Computed values

Cu₂Sn₂O₅ in #1 by r2SCAN+rVV10 -> maximum on-site magnetic moment 0.60 μ_B, magnitude of the spin polarisation of the Fermi-level density of states 0.00 %, energy advantage of parallel spin alignment over the best alternative arrangement -32 meV per magnetic atom
Mn₂HfSe₄ in #15 by r2SCAN+rVV10 -> maximum on-site magnetic moment 4.34 μ_B, μ_0M_s 0.00 T, energy advantage of parallel spin alignment over the best alternative arrangement -44 meV per magnetic atom
CoAlB in #12 by r²SCAN -> maximum on-site magnetic moment 1.07 μ_B, μ_0M_s 0.05 T, magnitude of the spin polarisation of the Fermi-level density of states 0.00 %
SmYMn2AlGe2Si in Amm2 by r²SCAN (remark: 4f moments left out) -> maximum on-site magnetic moment 3.63 μ_B, μ_0M_s 0.00 T, magnitude of the spin polarisation of the Fermi-level density of states 0.00 %, energy advantage of parallel spin alignment over the best alternative arrangement -40 meV per magnetic atom
CrVSiO₅ in #15 by HSE (remark: the magnetic order is undecided) -> maximum on-site magnetic moment 2.43 μ_B, μ_0M_s 0.00 T, energy advantage of parallel spin alignment over the best alternative arrangement -110 meV per magnetic atom
Cd₈Ru₃Nb₅O₂₈ in #5 by r²SCAN -> maximum on-site magnetic moment 1.42 μ_B, μ_0M_s 0.00 T, energy advantage of parallel spin alignment over the best alternative arrangement -58 meV per magnetic atom
Rb6Ba4Ni5Ir5O30 in R-3m by r²SCAN -> maximum on-site magnetic moment 1.67 μ_B, μ_0M_s 0.09 T, magnitude of the spin polarisation of the Fermi-level density of states 68 %, energy advantage of parallel spin alignment over the best alternative arrangement -26 meV per magnetic atom
BaNi₄O₈ in #166 by r2SCAN+U -> maximum on-site magnetic moment 1.67 μ_B, μ_0M_s 0.00 T, energy advantage of parallel spin alignment over the best alternative arrangement -2 meV per magnetic atom
Y₃MgSn₂ in #162 by r²SCAN -> maximum on-site magnetic moment 0.33 μ_B, μ_0M_s 0.09 T, magnitude of the spin polarisation of the Fermi-level density of states 81 %, energy advantage of parallel spin alignment over the best alternative arrangement 8 meV per magnetic atom
VSbF₈ in #2 by r2SCAN+U (remark: the magnetic order is undecided) -> maximum on-site magnetic moment 1.54 μ_B, μ_0M_s 0.16 T, energy advantage of parallel spin alignment over the best alternative arrangement 0.0 meV per magnetic atom
Li₂MnPd₃ in #166 by r²SCAN -> maximum on-site magnetic moment 4.03 μ_B, μ_0M_s 0.00 T, magnitude of the spin polarisation of the Fermi-level density of states 0.00 %, energy advantage of parallel spin alignment over the best alternative arrangement -125 meV per magnetic atom
CuNi₂CrO₆ in #166 by r2SCAN+U -> maximum on-site magnetic moment 1.94 μ_B, μ_0M_s 0.34 T, magnitude of the spin polarisation of the Fermi-level density of states 100 %, energy advantage of parallel spin alignment over the best alternative arrangement 4 meV per magnetic atom
Fe₅Si₃ in #141 by r²SCAN -> maximum on-site magnetic moment 2.93 μ_B, μ_0M_s 0.58 T, magnitude of the spin polarisation of the Fermi-level density of states 61 %, energy advantage of parallel spin alignment over the best alternative arrangement 16 meV per magnetic atom [experiment: Fe5Si3 (Mn5Si3 type, P63/mcm): ordered moment 1.05 μB (for Fe, one of two inequivalent Fe sites); Fe5Si3 (P63/mcm): saturation magnetisation 0.75 T]
Cr₂Ga₃Si in #99 by r²SCAN -> maximum on-site magnetic moment 3.17 μ_B, μ_0M_s 0.09 T, magnitude of the spin polarisation of the Fermi-level density of states 30 %
Al2VO4 in P4122 by r2SCAN+U -> maximum on-site magnetic moment 2.13 μ_B, μ_0M_s 0.00 T, energy advantage of parallel spin alignment over the best alternative arrangement -237 meV per magnetic atom
V₅S₈ in #12 by r²SCAN -> maximum on-site magnetic moment 1.77 μ_B, μ_0M_s 0.00 T, energy advantage of parallel spin alignment over the best alternative arrangement -3 meV per magnetic atom [experiment: ordered moment 1.5 μB (for V, neutron diffraction)]
Th₂TcMn₃ in #166 by r²SCAN -> maximum on-site magnetic moment 3.56 μ_B, μ_0M_s 0.34 T, magnitude of the spin polarisation of the Fermi-level density of states 2 %, energy advantage of parallel spin alignment over the best alternative arrangement -98 meV per magnetic atom
Mn₂Ni₃Si₃ in #194 by r²SCAN -> maximum on-site magnetic moment 3.10 μ_B, μ_0M_s 0.00 T, magnitude of the spin polarisation of the Fermi-level density of states 0.00 %, energy advantage of parallel spin alignment over the best alternative arrangement -22 meV per magnetic atom
NiPd₁₁Tl₄H₃ in #123 by r²SCAN -> maximum on-site magnetic moment 0.71 μ_B, μ_0M_s 0.00 T, magnitude of the spin polarisation of the Fermi-level density of states 0.00 %, energy advantage of parallel spin alignment over the best alternative arrangement -8 meV per magnetic atom
Lu₄FeVO₁₀ in #1 by r2SCAN+U -> maximum on-site magnetic moment 3.82 μ_B, μ_0M_s 0.00 T, energy advantage of parallel spin alignment over the best alternative arrangement -120.8 meV per magnetic atom
Mn₃Fe₂Ge in #13 by r²SCAN -> maximum on-site magnetic moment 3.15 μ_B, μ_0M_s 0.00 T, magnitude of the spin polarisation of the Fermi-level density of states 0.00 %, energy advantage of parallel spin alignment over the best alternative arrangement -54 meV per magnetic atom
MoMn₃As₃ in #12 by r2SCAN+rVV10 -> maximum on-site magnetic moment 3.70 μ_B, μ_0M_s 0.00 T, magnitude of the spin polarisation of the Fermi-level density of states 0.00 %, energy advantage of parallel spin alignment over the best alternative arrangement -44.1 meV per magnetic atom
Ru₂SiO₆ in #148 by r²SCAN -> maximum on-site magnetic moment 1.18 μ_B, μ_0M_s 0.00 T, energy advantage of parallel spin alignment over the best alternative arrangement -5 meV per magnetic atom
Ba₂LuO₅ in #13 by r²SCAN (remark: the magnetic order is undecided) -> maximum on-site magnetic moment 0.26 μ_B, μ_0M_s 0.04 T, energy advantage of parallel spin alignment over the best alternative arrangement 0.0 meV per magnetic atom